formula	space group	system	theory	result	expt.
hexagonal NaSnP	P63mc, no. 186	-	hybrid DFT (HSE06)	calculated band gap 1.04 eV	band gap = 0.95 eV (powder, diffuse reflectance)
AgGaSiSe4	I-4	-	TASK	calculated excess of the least direct gap over the band gap in TASK 0.23 eV	-
orthorhombic CsPdH4	Cmcm, no. 63	wavelength: 633, thickness: 10	r²SCAN+rVV10	yellowness b* 20; chroma C* 27; share of sunlight that a flat surface absorbs 69 %; share of daylight that a film 10 nm thick passes 93 %; width of the hyperbolic range of photon energy 1.84 eV	-
hexagonal CsBaBi	P63/mmc, no. 194	-	r²SCAN+rVV10	calculated band gap 0.73 eV	-